DFT results

Formula; Space group; Case; Theory; Remark; Result; experiment
tetragonal ordered TiTa0.5Nb0.5C2; P4mm; -; PBEsol; -; energy of formation -0.83 eV/atom; -
LaPdIrGe2; I-4m2; on the lattice of LaCoIrGe2; PBEsol; -; phonon-limited resistivity at 300 K 44.6 μΩ cm; -
tetragonal CuMoNi2; P4/mmm; -; PBEsol; -; "density 9.746 g/cm³; mean distance to the nearest neighbour 2.507 Å; lattice constant a 2.600 Å; lattice constant c 6.977 Å; mean distance from the Ni site to its 12 nearest neighbours 2.557 Å"; -
tetragonal Ir2NiW; I4/mmm; -; HISS; -; "density of states within about 0.2 eV of the Fermi level 0.437 states/eV per atom; mean Fermi velocity 5.731 10⁵ m/s"; -
orthorhombic ordered Al0.5In0.25Ga0.25P0.25Sb0.75; Amm2; -; PET-MAD-S 1.6 (machine-learned potential); without LO-TO splitting; top optical phonon 349 cm-1; -
orthorhombic HRbSn; Ama2; same cell size and shape as KSnH; PBEsol; without LO-TO splitting; top optical phonon 1513 cm-1; -
tetragonal LiAlS2 (lithium aluminum disulfide); P-4m2; -; HSE06; -; "lattice constant a 3.683 Å; lattice constant c 5.739 Å; density 2.091 g/cm³; mean distance to the nearest neighbour 2.302 Å"; -
Al3P2As; Imm2; -; PBEsol; -; "longitudinal speed of sound in a polycrystal 7.026 km/s; transverse speed of sound in a polycrystal 3.926 km/s; elastic Debye temperature 470.1 K"; -
hexagonal IMgNSr; P-6m2; -; TASK; doubtful; hole mass (harmonic mean over directions) 3.931 m_e; -
InGa2BN4; R3m; -; PBEsol; -; lowest optical phonon at the zone centre (negative if imaginary) 69.83 cm⁻¹; -
cubic boron arsenide; -; +1.5% axial strain in the [001] direction; LDA; without LO-TO splitting; top optical phonon 698 cm-1; unstrained BAs (zinc blende, F-43m): highest zone-centre phonon = 698 cm⁻¹ (single crystal, 294 K, Raman spectroscopy)
In2Ga4AlP7; Imm2; +2% uniaxial strain along [100], other dimensions held; HSE06; -; calculated band gap 1.91 eV; -
SrPt3In2; P6/mmm; -; SCAN; -; volume 20.3 Å³/atom; -
SrMg2H6; P4/mmm; at 8 GPa; PBEsol; -; calculated band gap 2.38 eV; -
tetragonal AgBiW2O8 (silver bismuth tungstate); I-4; -; r2SCAN; -; "lowest optical phonon at the zone centre (negative if imaginary) 53.62 cm⁻¹; mean electronic relative permittivity 5.007; long-wavelength refractive index (mean over directions) 2.238; birefringence (extraordinary less ordinary index) -0.076"; -
monoclinic AuBr4Tl; C2/m; (010) biaxial strain, ε = -1.5%; CAM-B3LYP; -; calculated smallest direct gap 4.254 eV; -
cubic Mo3V; Fm-3m; -; PET-OMAD-S (machine-learned potential); -; "longitudinal speed of sound in a polycrystal 6.054 km/s; transverse speed of sound in a polycrystal 2.938 km/s; elastic Debye temperature 401.2 K"; -
tetragonal Pd2YZn; P4/mmm; -; HSEsol; -; lowest optical phonon at the zone centre (negative if imaginary) 107.6 cm⁻¹; -
cubic strontium nickelate; -; -; PBEsol; -; calculated band gap 0.00 eV; -
YAuSi; P63mc; -; r2SCAN; without LO-TO splitting; top optical phonon 322 cm-1; -
tetragonal AlBa3FO4; I4/mcm; -; HSE06; without LO-TO splitting; top optical phonon 700 cm-1; -
tetragonal N3YZr2; I4/mmm; (001) in-plane biaxial strain of +1%, no out-of-plane cell relaxation; AM05; -; "density of states within about 0.2 eV of the Fermi level 0.273 states/eV per atom; energy relative to the unstrained cell 4.021 meV/atom; mean in-plane stress, positive in tension 5.508 GPa"; -
tetragonal ordered Hf0.5Ti0.5Pd3Zn2; I4/mmm; -; vdW-DF-C09; -; density of states within about 0.4 eV of the Fermi level 0.526 states/eV per atom; -
trigonal Mn2O6Zr; P-31m; -; HSE06; not the ground state; energy of formation -2.29 eV/atom; -